Computed values

HSE06 gives Be$_{13}$P$_{6}$Si$_{2}$ in I-43m, cubic a calculated E$_{gap}$ of 1.0 eV.
r²SCAN+rVV10 predicts that IrV2O7 in P21/c has a calculated E$_{gap}$ of 0.0 eV.
r2SCAN gives Ge$_{2}$In$_{3}$ in Pm-3m, cubic a calculated E$_{gap}$ of 0.0 eV.
r²SCAN+rVV10 gives NbPTe3Se in P2 a calculated E$_{gap}$ of 0.0 eV.
HSE06 predicts that N$_{2}$OSr$_{2}$ in I4$_{1}$/amd, tetragonal has a calculated E$_{gap}$ of 1.6 eV.
r²SCANh predicts that GaO$_{4}$Ru in I4$_{1}$md, tetragonal has a calculated E$_{gap}$ of 1.2 eV.
HSE06 gives BiFMnO$_{2}$ in Cm, monoclinic a calculated E$_{gap}$ of 2.2 eV.
evGW0 predicts that LiNO3 in P4332 has a calculated E$_{gap}$ of 9.9 eV.
TASK predicts that Ca$_{2}$O$_{12}$Ti$_{5}$ in P-1, triclinic has a calculated E$_{gap}$ of 3.2 eV.
r²SCAN+U+rVV10 predicts that F$_{6}$PtSTi in C2, monoclinic has a calculated E$_{gap}$ of 0.6 eV.
r2SCAN predicts that N$_{5}$Sc$_{4}$Y in C2/m, monoclinic has a calculated E$_{gap}$ of 0.4 eV.
HSE06 predicts that Al$_{12}$O$_{33}$W$_{5}$ in C2/m, monoclinic has a calculated E$_{gap}$ of 1.9 eV.
r2SCAN predicts that Ti11B18C2 in P-6m2 has a calculated E$_{gap}$ of 0.0 eV.
HSE06 gives LiO$_{6}$PaU in Pbcn, orthorhombic a calculated E$_{gap}$ of 3.6 eV.
HSE06 predicts that Ca$_{4}$CdMgNiS$_{7}$ in R3m, rhombohedral has a calculated E$_{gap}$ of 2.6 eV.
As measured, CdAl2S4 (I-4) has a band gap of 3.94 eV (single crystal, 85 K, transmittance and reflectance). r²SCANh gives defect chalcopyrite CdAl2S4 in I-4 a calculated E$_{gap}$ of 4.0 eV.
As measured, BeTe (zincblende, F-43m) has a band gap of 2.7 eV. r²SCAN+rVV10 predicts that BeTe in P42/mnm has a calculated E$_{gap}$ of 2.2 eV.
HSE06 gives Ba$_{2}$Fe$_{2}$O$_{5}$ in Ama2, orthorhombic a calculated E$_{gap}$ of 3.1 eV.
HSE06 gives RbNbO3 in R-3 a calculated E$_{gap}$ of 5.5 eV.
r²SCAN+rVV10 predicts that Bi$_{3}$CuSn$_{2}$ in P4bm, tetragonal has a calculated E$_{gap}$ of 0.0 eV.
HSE06 predicts that Br$_{2}$CaCl$_{4}$Gd$_{2}$NaO$_{5}$Y$_{3}$ in Cm, monoclinic has a calculated E$_{gap}$ of 1.3 eV.
an optimally tuned hybrid predicts that LiCaP in P4/nmm has a calculated E$_{gap}$ of 2.1 eV.
HSE06 predicts that Cr$_{3}$FeN$_{8}$ in P-6m2, hexagonal has a calculated E$_{gap}$ of 0.6 eV.
HSE06 gives H$_{4}$O$_{16}$Si$_{9}$ in I-4, tetragonal a calculated E$_{gap}$ of 8.0 eV.
When AgI (F-43m) is measured, the band gap is 2.8 eV (zincblende). r2SCAN gives AgI in F-43m, cubic a calculated E$_{gap}$ of 1.8 eV.
Experimentally, Co2GaMn (Fm-3m) has a band gap of 0 eV (L2_1 full Heusler, metallic, no gap). r2SCAN predicts that L21 Co$_{2}$GaMn has a calculated E$_{gap}$ of 0.0 eV.
As measured, Ag2Te (P21/c) has a band gap of 0.06 eV. r²SCAN+rVV10 predicts that Ag$_{2}$Te in P4/nmm, tetragonal (non-spin-polarized) has a calculated E$_{gap}$ of 0.0 eV.
PBEsol gives FeMo$_{3}$ in Pm-3n, cubic a calculated E$_{gap}$ of 0.0 eV.
r²SCAN+U+rVV10 gives FeO$_{6}$SnTi in P-31c, trigonal a calculated E$_{gap}$ of 0.0 eV.
HSE06 predicts that AgO$_{4}$Re in F-43m, cubic has a calculated E$_{gap}$ of 4.9 eV.
HSE06 gives Cl$_{3}$GaMg in R-3c, rhombohedral a calculated E$_{gap}$ of 4.9 eV.
r2SCAN gives YScMnNiIr in P21/c (no spin) a calculated E$_{gap}$ of 0.0 eV.